Task: estimate the HSE12s+SOC result for HgPb2Sn3Te6 (space group C2/m).
Answer: calculated energy band gap 0.0 eV

Q: What does HSE06 hybrid DFT give for FrYSe2 (space group R-3m) (+1.6% uniaxial strain along [11-20])?
A: The calculated energy band gap is 2.7 eV.

Task: estimate the DFT-LDA result for GaAl2BN4 (space group Pm).
Answer: calculated energy band gap 2.7 eV

Task: estimate the HISS+SOC result for chalcopyrite CuBSe2 (-1.5% biaxial strain in the (100) plane).
Answer: calculated energy band gap 2.6 eV

Task: estimate the DFT-LDA result for Nb6MoPt (space group Pm-3).
Answer: calculated energy band gap 0.0 eV

Task: estimate the HSEsol result for VTeSe (space group P2/m).
Answer: calculated energy band gap 0.0 eV

Q: What does HSE06 hybrid DFT give for CdHg3Zn4S8 (space group P3m1)?
A: The calculated energy band gap is 1.3 eV.

Q: What does DD-r²SCANH give for yavapaiite-type BaHfP2O8?
A: The calculated energy band gap is 8.9 eV.

Task: estimate the r2SCAN meta-GGA result for InAl3AsSb3 (space group Cm) (+3% biaxial strain in the (001) plane, other dimensions held).
Answer: calculated energy band gap 0.5 eV

Q: What does DFT (PBEsol) give for rutile germanium dioxide (-1.5% biaxial strain in the (110) plane)?
A: The calculated energy band gap is 1.9 eV.
Experimentally, unstrained GeO2 (rutile, P42/mnm) has a band gap of 4.68 eV (10 K, optical absorption).

Task: estimate the r2SCAN meta-GGA result for MgGeP2O8 (space group C2/m).
Answer: calculated energy band gap 4.3 eV

Q: What does DFT (PBEsol) give for Hf3TiIr4 (space group Imm2)?
A: The calculated energy band gap is 0.0 eV.

Q: What does optB86b-vdW give for FrTlBr2 (space group R-3m)?
A: The calculated energy band gap is 3.0 eV.

Q: What does HSE06 hybrid DFT give for ScRbO2 (space group R-3m)?
A: The calculated energy band gap is 2.2 eV.

Q: What does M11 give for LiVS3 (space group P1)?
A: The calculated energy band gap is 6.6 eV.

Q: What does TPSS give for Ag7AuSn2Sb2 (space group Fmm2)?
A: The calculated energy band gap is 0.0 eV.

Q: What does HSE12 give for W2HfSi2C5 (space group P3m1)?
A: The calculated energy band gap is 0.0 eV.

Q: What does HSE06 hybrid DFT give for SrMgAgSn2 (space group I-4m2)?
A: The calculated energy band gap is 0.0 eV.

Q: What does evGW0@r²SCAN give for spinel CdAl2O4 (space group Fd-3m) (+3% shear strain between [110] and [001])?
A: The calculated energy band gap is 5.0 eV.

Task: estimate the HSE03 result for Pd2In3 (space group P-3m1) (-1.6% biaxial strain in the (0001) plane).
Answer: calculated energy band gap 0.0 eV

Task: estimate the HSE06 hybrid DFT result for CsAg2F3 (space group Immm).
Answer: calculated energy band gap 2.4 eV

Task: estimate the GW (G₀W₀@r²SCAN) result for Sc2InAl2N5 (space group R3m).
Answer: calculated energy band gap 2.0 eV

Task: estimate the r2SCAN meta-GGA result for MgCdZn2S4 (space group P-42m) (+1% biaxial strain in the (001) plane).
Answer: calculated energy band gap 2.5 eV

Task: estimate the r²SCAN+rVV10 result for Mg2Cd2ZnTe5 (space group I-4m2).
Answer: calculated energy band gap 1.8 eV